{"compound": "intermetallic Ag₄Zn₂InGa", "space_group": "Cmmm", "system": "-0.75% uniaxial strain along [001]", "method": "PBEsol", "cell volume per atom [A^3/atom]": 16.5}
{"compound": "HfNbCu2Si4", "space_group": "P4mm", "method": "PBEsol", "intrinsic resistivity at 300 K [μΩ-cm]": 20.3}
{"compound": "indium gold arsenide In₃AuAs₄", "space_group": "I-42m", "method": "r²SCAN+SOC", "cell volume per atom [A^3/atom]": 27.4}
{"compound": "Nb2WAlC2", "space_group": "P63mc", "method": "PBEsol", "D(E) averaged from about 0.4 eV below to about 0.4 eV above EF [states/eV per atom]": 0.392, "Hill-averaged shear modulus GH [GPa]": 145.7, "Young's modulus (Voigt–Reuss–Hill average) [GPa]": 361.8, "c11 [GPa]": 425.9, "c12 [GPa]": 149.7, "c13 [GPa]": 142.8}
{"compound": "intermetallic TiV₃", "space_group": "Cmcm", "method": "MS1", "calculated band-gap energy [eV]": 0.00}
{"compound": "vanadium tantalum niobium carbide VTaNbC₃", "space_group": "P-3m1", "method": "PBEsol", "B0 [GPa]": 324}
{"compound": "SiGe9", "space_group": "I-4m2", "system": "+1.6% uniaxial strain along [110]", "method": "Tersoff (force field)", "softest optical mode frequency at q = 0 (negative if unstable) [cm-1]": 80.01}
{"compound": "chalcopyrite silver aluminium sulfide", "space_group": "I-42d", "system": "at 1 GPa", "method": "r²SCAN+D3(BJ)", "calculated min. direct gap [eV]": 2.620, "measured": "AgAlS2 (I-42d): band gap = 3.19 eV (the energy of the direct band-edge exciton, at 300 K, by thermoreflectance spectroscopy, on a single crystal)"}
{"compound": "In8As7Sb", "space_group": "P-4m2", "method": "PET-OMat-S+D3(BJ) (machine-learned potential)", "cell volume per atom [A^3/atom]": 29.4}
{"compound": "intermetallic AuZn₃", "space_group": "Pm-3m", "method": "HSE06", "B0 [GPa]": 101}
{"compound": "Te₂SeSO₈", "space_group": "Cm", "method": "PET-OMat-S (machine-learned potential)", "cell volume per atom [A^3/atom]": 16.3}
{"compound": "nickel zinc telluride NiZnTe", "space_group": "P4/nmm", "method": "PBEsol+DMFT", "maximum dynamically screened moment of a d shell in the paramagnetic state [μ_B]": 0.017, "highest instantaneous on-site magnetic moment of the d electrons [μ_B]": 0.877, "m*/m_band": 1.183}
{"compound": "yttrium bismuth oxide Y₂BiO₂", "space_group": "I4/mmm", "system": "+1.5% uniaxial strain along [100]", "method": "r²SCAN", "remark": "doubtful: the k-mesh, or the interpolation on it, may be too coarse", "ρ [g/cc]": 6.864, "distance from yttrium to the closest atom in its first coordination shell [angstrom]": 2.216, "average lateral strain [%]": -0.566}
{"compound": "MgHgPb2P4", "space_group": "I-4", "method": "vdW-DF3-opt1", "cell volume per atom [A^3/atom]": 26.8}
{"compound": "TiSnTeSSe₂", "space_group": "P1", "method": "PBEsol", "maximum zone-centre vibrational frequency of the computational cell [cm-1]": 414.4, "energy relative to the composition-weighted average of TiSnS₂Se₂ and TiSnTe₂Se₂ in their C2 forms [meV per atom]": -0.353}
{"compound": "intermetallic WMo₂Pt", "space_group": "Ama2", "method": "PET-MAD-S 1.6 (machine-learned potential)", "cell volume per atom [A^3/atom]": 15.5}
{"compound": "Cd₃ZnSe₂Te₂", "space_group": "R3m", "method": "LDA", "calculated min. direct gap [eV]": 0.149}
{"compound": "hafnium titanium oxide Hf₃TiO₈", "space_group": "Immm", "method": "r²SCAN", "softest optical mode frequency at q = 0 (negative if unstable) [cm-1]": 61.34, "⟨ε∞⟩": 4.952, "zero-frequency electronic refractive index (directional average)": 2.225}
{"compound": "zirconium ditelluride (ZrTe₂)", "space_group": "P6₃mc", "method": "HSE06+D3(BJ)", "cell volume per atom [A^3/atom]": 28.5}
{"compound": "Cs₂SnCl₄IBr", "space_group": "I4mm", "method": "r²SCAN", "electron effective mass m* [mₑ]": 0.49}
{"compound": "intermetallic Ta₃Nb₂Rh", "space_group": "P4/mmm", "method": "PBEsol", "intrinsic resistivity at 300 K [μΩ-cm]": 19.2}
{"compound": "NaLaYAg", "space_group": "P4mm", "method": "LDA", "cell volume per atom [A^3/atom]": 26.9}
{"compound": "zinc-blende BeS", "space_group": "F-43m", "system": "+2% uniaxial strain along [110]", "method": "PBEsol", "cell volume per atom [A^3/atom]": 14.3}
{"compound": "BSe", "space_group": "R-3m", "system": "-2% biaxial strain in the (0001) plane", "method": "MACE-MPA-0+D3(BJ) (machine-learned potential)", "remark": "doubtful: it relaxed to a cell whose proportions differ from the given one's by over 8%", "strain energy per atom [meV per atom]": 10.81, "mean in-plane stress σ∥ (positive = tensile) [GPa]": -4.963}
{"compound": "cesium tin hydride CsSnH", "space_group": "P2₁/m", "method": "vdW-DF-C09", "calculated band-gap energy [eV]": 0.54}
{"compound": "MgGa₂SiN₄", "space_group": "Pmm2", "method": "HSE12", "calculated band-gap energy [eV]": 3.27}
{"compound": "strontium lithium nitride SrLiN", "space_group": "I4mm", "method": "r²SCANh", "cell volume per atom [A^3/atom]": 15.8}
{"compound": "beryllium lithium vanadium oxide BeLiVO₄", "space_group": "I-4", "system": "+2.25% biaxial strain in the (100) plane, other dimensions held", "method": "PBEsol", "softest optical mode frequency at q = 0 (negative if unstable) [cm-1]": 207.2, "⟨ε∞⟩": 3.470, "zero-frequency electronic refractive index (directional average)": 1.863}
{"compound": "Sn2VS3Se3", "space_group": "P3m1", "system": "at 1 GPa", "method": "PBEsol+DMFT", "maximum dynamically screened moment of a d shell in the paramagnetic state [μ_B]": 1.136, "highest instantaneous on-site magnetic moment of the d electrons [μ_B]": 2.011, "m*/m_band": 2.033}
{"compound": "cadmium zinc telluride CdZn₆Te₇", "space_group": "R3m", "method": "PBEsol", "cell volume per atom [A^3/atom]": 28.8}
{"compound": "strontium magnesium tin nitride SrMg₃SnN₄", "space_group": "Cm", "system": "+2.25% biaxial strain in the (001) plane", "method": "r²SCAN", "strain energy per atom [meV per atom]": 6.886, "mean in-plane stress σ∥ (positive = tensile) [GPa]": 3.291}
{"compound": "titanium nickel copper silicide TiNiCuSi₂", "space_group": "I-4m2", "method": "r²SCAN", "D(E) averaged from about 0.2 eV below to about 0.2 eV above EF [states/eV per atom]": 0.370}